Simulation summary

tetragonal La2 O6 Ru1 Ti1 [P4/mmm, tetragonal]; SevenNet-0 (machine-learned potential); average volume per atom: 12.5 Å^3/atom
rhombohedral Ge1 Mg1 N2 [R3m, rhombohedral], -2% biaxial strain parallel to (0001); GGA-PBE; lowest ω_opt(Γ) (< 0 if imaginary): 148.0 1/cm
tetragonal Co6 Mn1 Pt1 [P4/mmm, tetragonal], shear strain of +1.12% between the [001] and [100] directions; GGA-PBEsol (remark: not the ground state; doubtful); average DOS within approximately ±0.2 eV of the Fermi level: 1.533 states/eV per atom; spin polarisation near the Fermi level: -22.25 %; E_strain: 0.642 meV per atom
As2 Se3, nanosheet, in-plane uniaxial ε = -1.2%, ⊥ shortest lattice translation; GGA-PBE; unit cell dimension a: 3.782 angstrom; lattice parameter b: 9.591 angstrom; mean NN distance: 2.520 angstrom; distance between the outermost atomic planes: 5.823 angstrom; shortest bond length from Se to its first coordination sphere: 2.439 angstrom; distance from Se to its farthest first-shell neighbor: 2.829 angstrom
monoclinic Au3 Bi2 Pd2 Si3 [P2/m, monoclinic]; GGA-PBEsol; enthalpy of formation: -0.08 eV per atom
Se4 Ta1 W1, nanosheet; GGA-PBEsol; average DOS within approximately ±0.2 eV of the Fermi level: 0.544 states/eV per atom
rhombohedral ordered Hg0.2Zn0.8S [R3m, rhombohedral]; SevenNet-0 (machine-learned potential); B0: 64 GPa
α-Zr [P63/mmc, hexagonal]; r²SCAN; average volume per atom: 23.5 Å^3/atom [experiment: volume = 23.28 Å³/atom (diffraction)]
hexagonal Se2 Ta1 [P63/mmc, hexagonal]; r2SCAN+rVV10; average volume per atom: 22.4 Å^3/atom [experiment: volume = 21.58 Å³/atom (diffraction)]
antiperovskite Ca3SnO; GGA-PBE; enthalpy of formation: -1.63 eV per atom
tetragonal S3 W1 [P4/nmm, tetragonal]; HSEsol; calculated band gap: 0.00 eV
hexagonal In2 P1 Sb1 Sr1 [P63mc, hexagonal]; GGA-PBE (remark: without LO-TO splitting); top zone-centre optical mode: 231 1/cm
monoclinic Bi2 Fe1 O6 Sn1 [Cm, monoclinic]; GGA-PBEsol (remark: not the ground state); average DOS within approximately ±0.2 eV of the Fermi level: 0.277 states/eV per atom; spin polarisation near the Fermi level: -79.56 %; largest local spin magnetic moment μ_spin: 3.645 μ_B
vacancy-ordered double perovskite K2PtBr6 [Fm-3m]; HSE06@PBE; calculated band gap: 2.16 eV
monoclinic Co1 O2 Zn1 [Cm, monoclinic]; GGA-PBEsol; enthalpy of formation: -1.05 eV per atom
LiSbO3 [R-3], -4.5% biaxial strain in the (11-20) plane; GGA-PBE; unit-cell parameter c: 14.11 angstrom; density: 5.297 g/cm³; mean NN distance: 1.990 angstrom; shortest bond length from O to its first coordination sphere: 1.974 angstrom; distance from O to its farthest first-shell neighbor: 2.097 angstrom; strain component in the direction normal to (11-20): 2.418 % [experiment: unstrained LiSbO3 (R-3): c = 14.57 Å (powder)]
perovskite BaZrS3; GGA-PBEsol; hole conductivity effective mass (directional harmonic mean): 0.437 m0
wurtzite Si0.5Ge0.5 [P63mc, hexagonal], [11-20] axis strained uniaxially by +1.2%; Tersoff (force field); E_strain: 1.392 meV per atom; axial stress under uniaxial loading (tensile positive): 1.749 GPa
trigonal ordered SnS1.5Se0.5 [P3m1, trigonal], +0.5% biaxial strain parallel to (0001); PBE+D3(BJ); strain component in the direction normal to (0001): -0.388 %
Pt5SSe5Te4 [P3m1], -3% biaxial strain in the (0001) plane; LDA; average DOS within approximately ±0.4 eV of the Fermi level: 0.341 states/eV per atom
hexagonal N1 Ti1 [P-6m2, hexagonal]; r²SCAN; average DOS within approximately ±0.2 eV of the Fermi level: 0.429 states/eV per atom; ⟨vF⟩: 2.964 10⁵ m/s; spin polarisation near the Fermi level: 36.15 %; largest local spin magnetic moment μ_spin: 0.662 μ_B
monoclinic ordered Sn0.5Si0.5O2 [P2, monoclinic], [010] axis strained uniaxially by +1%; HSE06@PBE; calculated lowest direct bandgap: 4.064 eV
rhombohedral C1 In2 S1 [R3m, rhombohedral]; LDA; enthalpy of formation: 0.23 eV per atom
Cd1 Mo1 O6 Se1, nanosheet, in-plane εxx = εyy = +1.5%; HSE06@PBE; calculated band gap: 5.01 eV
rhombohedral Al5 B1 N6 [R3, rhombohedral]; GGA-PBE (remark: doubtful: it includes the strain energy of another functional's geometry); enthalpy of formation: -1.24 eV per atom
monoclinic Ge3 Pd3 Pt1 Si1 [Pm, monoclinic], +2% biaxial strain parallel to (001); GGA-PBE; calculated band gap: 0.00 eV
monoclinic Mg1 O4 Si1 Zn1 [C2/m, monoclinic], [010] axis strained uniaxially by -2%; r²SCAN; calculated band gap: 4.11 eV
YScInN3 [Cmmm]; PET-OMat-S+D3(BJ) (machine-learned potential); B0: 168 GPa
tetragonal ordered Hf0.5Ti0.5O2 [I-4m2, tetragonal], [001] axis strained uniaxially by +2%; RPBE; average volume per atom: 13.4 Å^3/atom
α-quartz SiO2 [P3121, trigonal], -2% biaxial strain parallel to (0001); non-SCC DFTB (tight binding); average volume per atom: 11.8 Å^3/atom [experiment: unstrained SiO2 (P3221): volume = 12.56 Å³/atom (diffraction)]
Se [Pm-3m]; LDA (remark: doubtful); ⟨vF⟩: 16.34 10⁵ m/s
W2S3Se [P3m1], at 3 GPa; r²SCAN; calculated lowest direct bandgap: 1.650 eV